NdPaN2Se (space group I4mm) / r²SCAN / volume: 19 Å³/atom
Ca2PdPt (space group Fm-3m) / r²SCAN / volume: 21 Å³/atom
Rh3IrPt4 (space group C2/m) / r²SCAN / volume: 15 Å³/atom
TlIn5S7 (space group P21/m) / r²SCAN / volume: 24 Å³/atom; vs expt.: volume 23.05 Å³/atom (diffraction)
Y3NiPd (space group C2/m) / r²SCAN / volume: 24 Å³/atom
Ni3Rh4Ir2 (space group C2/m) / r²SCAN / volume: 13 Å³/atom
NiCu4ZnAl2 (space group P4/mmm) / r²SCAN / volume: 12 Å³/atom
Cs2Pd3(P2O7)2 (space group Cmc21) / r²SCAN / volume: 17 Å³/atom; vs expt.: volume 16.75 Å³/atom (298 K, diffraction)